Calculated properties

YbAu3 (space group Pmmn) by r2SCAN (remark: doubtful) → volume 19.6 Å3/atom [experiment: volume 18.70 Å³/atom (diffraction)]